Formula & Space group & System & measured & Method & Remark & Result \\
\hline
TaNbAs2 & Imm2 & +2.4% biaxial strain in the (001) plane, other dimensions held & - & PET-OMat-S (machine-learned potential) & without LO-TO splitting & top zone-centre optical mode 245 cm-1 \\
CoAl2Sn2 & C2/m, No. 12 & - & - & r²SCAN & - & average DOS within approximately ±0.2 eV of the Fermi level 0.385 states/eV per atom \\
MoCuAl2 & P4/mmm, No. 123 & (100) biaxial strain, ε = +2.4% & - & DFT-LDA & - & volume 14 A^3/atom \\
RhPt6Ag3 & P3m1, No. 156 & - & - & r²SCAN & - & volume 16 A^3/atom \\
zinc-blende CdS & F-43m & - & volume 24.81 Å³/atom (diffraction) & GGA-PBEsol & - & volume 25 A^3/atom \\
Cu2GaAlSe4 & Aem2, No. 39 & (001) biaxial strain, ε = +2.4% & - & GGA-PBEsol & - & volume 22 A^3/atom \\
MgVF5 & C2/c, No. 15 & - & - & r²SCAN & - & E_form -3.5 eV/atom \\
C16H11BrO & P21/c & at 0.5 GPa & C16H11BrO (P21/c) at ambient pressure: volume 10.64 Å³/atom (153 K, diffraction) & r2SCAN+rVV10 & - & volume 10 A^3/atom \\
In2PAs & P-4m2, No. 115 & - & - & rev-vdW-DF2 & - & lowest optical phonon frequency at Γ (imaginary shown as negative) 54.79 cm-1 \\
Cu2HgSiO4 & Pmn21, No. 31 & - & - & SevenNet-l3i5 (machine-learned potential) & - & VRH shear modulus G 25.57 GPa; Young's modulus (Voigt–Reuss–Hill average) 70.52 GPa; Voigt-Reuss-Hill Poisson ratio ν_VRH 0.379; longitudinal wave speed c_L in a polycrystal 4.355 km s⁻¹; polycrystalline shear wave velocity 1.923 km s⁻¹; Debye temperature from elastic constants 277.7 K \\
Sb2PBi & I-42d, No. 122 & - & - & r²SCAN & - & volume 27 A^3/atom \\
Sr3Ga3Ge2NbO14 & P321, No. 150 & - & - & HSE & - & volume 14 A^3/atom \\
VTiAs2 & Pmc21, No. 26 & using the VCrAs2 cell parameters & - & r²SCAN & - & Debye temperature from elastic constants 521.7 K \\
UFe4Si4 & I4/m, No. 87 & - & - & HISS & not the ground state & calculated band gap 0.0 eV \\
MnTeS2 & R-3m, No. 166 & (0001) biaxial strain, ε = +2% & - & DFT-LDA & - & average DOS within approximately ±0.2 eV of the Fermi level 0.723 states/eV per atom; mean Fermi velocity ⟨v_F⟩ 3.497 10⁵ m/s; electron spin polarization in an energy window around E_F -54.21 %; maximum site-projected spin moment 1.912 Bohr magnetons; magnetocrystalline anisotropy per atom (positive favours an easy axis over an easy plane) -0.187 meV atom⁻¹; MAE per unit volume (positive for easy-axis anisotropy) -1.572 MJ/m³ \\
Ag2AlGaO4 & R-3m, No. 166 & - & - & HSE12s & - & bulk modulus B_0 171 GPa \\
Cu2HgGeS2Te2 & Fmm2, No. 42 & - & - & r²SCAN & - & a-axis length 8.292 Å; unit-cell parameter b 8.337 Å; unit cell dimension c 11.20 Å; ρ_calc 6.176 g/cm³; mean nearest-neighbor separation 2.423 Å \\
carbon ditelluride (CTe2) & P42/mnm, No. 136 & P = 2 GPa & - & rVV10 & without LO-TO splitting & top zone-centre optical mode 1047 cm-1 \\
Pd6AuAg & P4/mmm & - & - & HISS+SOC & - & volume 16 A^3/atom \\
C54 TiGe2 & Fddd & - & - & r²SCAN & - & average DOS within approximately ±0.2 eV of the Fermi level 0.328 states/eV per atom \\
Cd2Ti2SnO8 & C2/m, No. 12 & - & - & r²SCAN & - & E_form -2.4 eV/atom \\
InSeCl7 & P1, No. 1 & P = 4 GPa & - & r2SCAN0 & - & calculated smallest valence-to-conduction band gap at the same k-point 5.002 eV \\
Hf2Zr4CoSn2 & Amm2, No. 38 & - & - & GGA-PBEsol & - & E_form -0.4 eV/atom \\
Cd4MgSTe4 & R3m, No. 160 & - & - & HISS & - & average electron effective mass 0.18 m₀ \\